DFT results

## beta-manganese monoboride
RPBE results
formation energy per atom: -0.5 eV/atom
observed: formation enthalpy = -75.3 kJ/mol (298 K)

## europium phosphate [P2$_{1}$/c, #14]
BEEF-vdW results
formation energy per atom: -2.7 eV/atom
observed: formation enthalpy = -1870 kJ/mol (powder, 298 K, oxide melt solution calorimetry)

## tetragonal pentatantalum trisilicide
r2SCAN-L results
atomic volume: 16 Å³/atom
observed: volume = 15.76 Å³/atom (diffraction)

## cattierite (cobalt disulfide)
DFT-PBEsol results
compression modulus: 140 GPa
observed: bulk modulus = 118.3 GPa (cattierite, single crystal, isothermal, linear P-V fit to 3.6 GPa, static compression)

## alpha-quartz germanium dioxide [P3$_{1}$21, #152]
DFT-PBEsol results
formation energy per atom: -1.7 eV/atom
observed: formation enthalpy = -131.7 kcal/mol, or -1.904 eV/atom (quartz type)

## lanthanum nickel carbide [Amm2, #38]
r2SCAN+D4 results
atomic volume: 14 Å³/atom

## defect chalcopyrite HgIn2Te4 [I-4], on the r2SCAN+rVV10 structure
r2SCAN+rVV10 with independent particles and HSE06's gap, where absorption reaches 1 per μm results
calculated optical gap: 1.36 eV
observed: band gap = 0.86 eV (defect chalcopyrite, 298 K, structure assignment uncertain)

## alpha-cadmium sulfate [Pmn2$_{1}$, #31], based on the r2SCAN crystal structure
RPA results
formation energy per atom: -1.5 eV/atom
observed: formation enthalpy = -926.17 kJ/mol (298 K)

## rock-salt yttrium nitride
r2SCAN+rVV10 results
formation energy per atom: -2.0 eV/atom
observed: formation enthalpy = -71.5 kcal/mol, or -1.55 eV/atom (fcc, 298 K)

## rock-salt lead telluride
r2SCAN+rVV10 results
total (electronic + ionic) dielectric constant: 275
observed: static permittivity = 414 (rock salt)

## tetragonal thallium indium diselenide [I4/mcm, #140]
DFT-PBE results
cell length c: 6.968 Å
observed: a = 8.084, c = 6.844 Å (TlSe type, 298 K, X-ray powder diffraction)

## Ba$_{5}$B$_{3}$O$_{9}$F [Pnma, #62]
SCAN results
calculated band-gap energy: 4.6 eV
observed: optical gap = 5.42 eV (orthorhombic, Sr5(BO3)3F type, single crystal, 80 K, optical absorption)

## neodymium tetraboride [P4/mbm, #127]
DFT-PBEsol results
formation energy per atom: -0.6 eV/atom
observed: formation enthalpy = -266 kJ/mol, or -0.552 eV per atom (give or take 0.016, at 298 K)

## chalcopyrite copper indium telluride
DFT-HSE06 results
compression modulus: 46 GPa
observed: bulk modulus = 45 GPa (at room temperature)

## SnSr$_{2}$Se$_{5}$ [P2$_{1}$2$_{1}$2, #18]
DFT-r2SCAN results
formation energy per atom: -1.4 eV/atom

## TiS3 [P21/m]
PBE0 results
length of lattice vector a: 5.005 Å
length of lattice vector b: 3.396 Å
cell length c: 9.498 Å
interaxial angle β: 96.47 degrees
observed: a = 4.968, b = 3.401, c = 8.81 Å (295 K, powder X-ray diffraction, on the paper's own axes)

## sodium bromate [P2$_{1}$3, #198]
r2SCANh results
calculated band-gap energy: 6.2 eV
observed: optical gap = 4.85 eV (single crystal, fundamental absorption, indirect transitions, optical absorption)

## V2CAs [P63/mmc]
OFR2 results
site-resolved spin magnetic moment of V: 0.00 μB

## CdCl2-type cobalt chloride
optB88-vdW results
remark: in its own antiferromagnetic order
net magnetization: 0.0 μ_B/atom

## Ruddlesden-Popper ZrBa$_{2}$S$_{4}$
DFT (LDA) results
length of lattice vector a: 4.883 Å
cell length c: 15.436 Å
observed: a = 4.854, c = 15.911 Å (single crystal, 100 K, single-crystal X-ray diffraction)

## β-SnAg$_{8}$Se$_{6}$
vdW-DF-cx results
remark: it relaxed far from the starting structure
length of lattice vector a: 7.973 Å
length of lattice vector b: 7.700 Å
cell length c: 10.869 Å
observed: a = 7.917, b = 7.822, c = 11.045 Å (diffraction, on the paper's own axes)

## siderite (iron carbonate) [R$\bar{3}$c, #167]
r2SCAN+D4 results
remark: in its own antiferromagnetic order
net magnetization: 0.0 μ_B/atom

## NiMn [P4/mmm, #123]
r2SCAN+rVV10 results
E$_{coh}$: 4.48 eV/atom

## InGdBa$_{2}$Se$_{5}$ [Cmc2$_{1}$, #36]
PBE+D3 results
remark: in its own antiferromagnetic order
net magnetization: 0.0 μ_B/atom

## zircon-type scandium phosphate [I4$_{1}$/amd, #141]
r2SCAN+rVV10 results
length of lattice vector a: 6.565 Å
cell length c: 5.790 Å
observed: a = 6.574, c = 5.791 Å (diffraction)

## Ba3MgTa2O9 [P-3m1]
DFT-r2SCAN results
calculated lowest direct bandgap: 4.07 eV

## MgS [F-43m]
r2SCAN+D4 results
formation energy per atom: -1.7 eV/atom
observed: MgS (Fm-3m): formation enthalpy = -346 kJ/mol, or -1.79 eV/atom (298.15 K)

## Al2Mo3O12 [P21/c]
BLYP results
atomic volume: 16 Å³/atom

## lithium triniobate [P2$_{1}$/c, #14]
PBE+D3 results
formation energy per atom: -2.6 eV/atom

## RuO2 [P42/mnm]
SCAN results
length of lattice vector a: 4.497 Å
cell length c: 3.105 Å
observed: a = 4.49, c = 3.106 Å

## ZnWO4 [P2/c]
revPBE+D3 results
remark: of the electrons alone, at long wavelengths
refractive index: 2.29
birefringence: 0.168
observed: refractive index = 2.19 (single crystal, at 633 nm)

## euclase (BeAlSiO$_{5}$H)
HSE06+D3 results
remark: of the electrons alone, at long wavelengths
refractive index: 1.64
birefringence: 0.0201
observed: refractive index = 1.655 (euclase, single crystal, at 589 nm, single value), size of the birefringence = 0.02 (euclase, at 589 nm, natural mineral)